DFT results

Q: What does HSE06 hybrid DFT give for LaCN₂F (100) (Cmcm, orthorhombic) (slab thickness = 7.7 Å)?
A: The calculated Eg is 4.47 eV.

Q: What does OFR2 give for MgScZn₃ (Cmcm, orthorhombic)?
A: The calculated Eg is 0.00 eV.

Task: estimate the r2SCAN meta-GGA result for monoclinic wolframite ScNbO₄ (110) (slab thickness = 3.7 Å).
Answer: calculated Eg 3.74 eV
In the lab, bulk ScNbO4 (monoclinic wolframite-type, P2/c) shows a band gap of 4.8 eV (powder, UV-vis diffuse reflectance).

Task: estimate the HSE06 hybrid DFT result for Zr₂Ta₂Rh (101) (I4/mmm, tetragonal) (slab thickness = 13.0 Å).
Answer: calculated Eg 0.00 eV